Calculated properties

orthorhombic Nb2CN (Imm2, #44) by r2SCAN -> lattice constant a 3.003 Å, unit cell dimension b 5.720 Å, unit cell dimension c 5.204 Å, ρ_calc 7.869 g cm⁻³, mean nearest-neighbour distance 2.228 Å, shortest nearest-neighbor distance 2.225 Å
CuAu-ordered CuGaSe2 by r2SCAN+rVV10 -> bulk modulus B 74 GPa [lab value: CuGaSe2 (chalcopyrite, I-42d): bulk modulus 71 GPa]
Li3Ga2 (R-3m), (0001) surface, 4.6 Å film by PBE -> work function 2.8 eV
hexagonal BaFe2Al9 intermetallic (P6/mmm, #191), neutral Ba self-interstitial, simulation box of 24 atoms by PBEsol -> largest host-atom relaxation distance 1.286 Å
ordered HfSnSe2Te1.5S0.5, two-dimensional structure by r2SCAN (remark: doubtful) -> work function 5.8 eV
CuSnO2 (P4mm), sheet, 2 layers by LDA (remark: doubtful) -> work function 5.5 eV
Ta4As3P (C2) by r2SCAN -> lattice constant a 4.827 Å, unit cell dimension b 11.63 Å, unit cell dimension c 4.827 Å
trigonal magnesium cadmium telluride (MgCd2Te3) (P3m1, #156) by HSE06@PBE -> computed band gap 1.7 eV
tetragonal lead tin oxide (PbSnO2) (P4mm, #99), two-dimensional structure, layer count 1 by LDA -> cleaving energy 0.5 J/m^2
(11-20) trigonal LiNbO3 surface, thickness t = 5.1 Å by vdW-DF-cx (remark: doubtful: it includes the strain energy of another functional's geometry) -> specific surface energy 1.2 J/m^2
MoVTe4 (P-6m2), Sb substituting for Te (next to 3 Mo), 6.25% Sb by rev-vdW-DF2 -> average DOS within approximately ±0.4 eV of the Fermi level 0.504 states/eV per atom, near-E_F spin polarization -16.67 %, net spin magnetisation per cell 3.304 μB, maximum local spin moment 0.832 μB
orthorhombic scandium gallium nitride (Sc2GaN3) (Immm, #71) by PBEsol -> lattice constant a 3.111 Å, unit cell dimension b 4.467 Å, unit cell dimension c 9.222 Å
orthorhombic ordered Al0.5In0.5P0.5As0.25Sb0.25 (Pmm2, #25) by PET-MAD-S 1.6+D3(BJ) (machine-learned potential) -> volume 25 Å^3/atom
orthorhombic aluminum gallium nitride (AlGa2N3) (Imm2, #44), (1 0 0) surface, thickness t = 9.5 Å by PBE -> conduction band minimum below the vacuum level 3.7 eV
NiAs-type NiBi (P63/mmc) by MACE-MPA-0 (machine-learned potential) -> formation energy from the elements 0.0 eV per atom [lab value: formation enthalpy -7.41 kJ/mol (at 298 K, by solution calorimetry)]
monoclinic Ti2W2Cu intermetallic (Cm, #8), neutral W-site vacancy (site 2 of 2), simulation box of 25 atoms by r2SCAN -> average DOS within approximately ±0.4 eV of the Fermi level 0.971 states/eV per atom
cubic potassium sodium selenide (KNaSe) (F-43m, #216), Sb at the Se position, 1 out of 8 by PET-OMat-S (machine-learned potential) -> energy of substitution 2.9 eV
cubic cesium platinum hydride (Cs2PtH6) (Fm-3m, #225), Sb at the Pt position, 1 out of 4 by PBE (remark: doubtful: it includes the strain energy of another functional's geometry) -> energy of substitution 4.9 eV
monoclinic ordered PbSe0.5Te0.5 (Cm, #8) by PET-MAD-S 1.6 (machine-learned potential) -> volume 32 Å^3/atom
PbCd5Se3S2Te (Cm) by PBEsol -> ρ_calc 5.628 g cm⁻³, mean nearest-neighbour distance 2.608 Å, lattice constant a 14.73 Å, unit cell dimension b 4.316 Å, unit cell dimension c 12.27 Å, conventional-cell β 115.0 °
(10-10) delta′-NbN surface, thickness t = 10.3 Å by PBEsol (remark: doubtful: it includes the strain energy of another functional's geometry) -> specific surface energy 2.8 J/m^2
ε-Ti2N (P42/mnm), (001) surface, 6.0 Å film by revPBE -> average DOS within approximately ±0.2 eV of the Fermi level 0.987 states/eV per atom
Ta2WSi6 (C222) by PBEsol -> average DOS within approximately ±0.2 eV of the Fermi level 0.291 states/eV per atom
rhombohedral bismuth scandium titanium oxide (Bi2ScTiO6) (R3, #146) by PBE (remark: doubtful: the cell and its end members may not have kept one structure) -> E_mix (ref. BiScO3 and BiTiO3, both R3c) 13.42 meV per atom
orthorhombic tantalum titanium oxide (TaTiO4) (Cmmm, #65), (0 1 0) surface, thickness t = 13.6 Å by vdW-DF-C09 -> magnetic moment 0.1 Bohr magnetons per atom
(11-20) rhombohedral NaBiSSe surface (R3m, #160), thickness t = 8.3 Å by PBE -> conduction band minimum below the vacuum level 3.1 eV
monoclinic CoPd intermetallic (C2/m, #12), (0 0 1) surface, thickness t = 17.5 Å by PBEsol -> specific surface energy 2.1 J/m^2
(11-20) rhombohedral ordered Ga0.5Al0.5As surface (R3m, #160), thickness t = 4.0 Å by r2SCAN -> specific surface energy 0.6 J/m^2
cubic ScLiSn intermetallic (F-43m, #216), neutral Sc-site vacancy, 24-atom simulation cell, with respect to the elemental phases by PET-MAD-S 1.6 (machine-learned potential) -> formation energy 0.4 eV
zinc-blende AlP (F-43m), (110) surface, 7.7 Å film by PBE (remark: doubtful: it includes the strain energy of another functional's geometry) -> specific surface energy 0.9 J/m^2
monoclinic ordered Hf0.25Ti0.75O2 (P2, #3) by PBEsol -> lattice constant a 4.635 Å, unit cell dimension b 5.547 Å, unit cell dimension c 4.959 Å
orthorhombic ordered Sn0.5625Si0.4375 (Cmm2, #35) by PET-OMAD-S (machine-learned potential) -> Hill shear modulus 22.94 GPa, modulus of elasticity (Hill average) 60.45 GPa, Poisson's ratio (Voigt–Reuss–Hill average) 0.318, empirically estimated Vickers hardness 3.464 GPa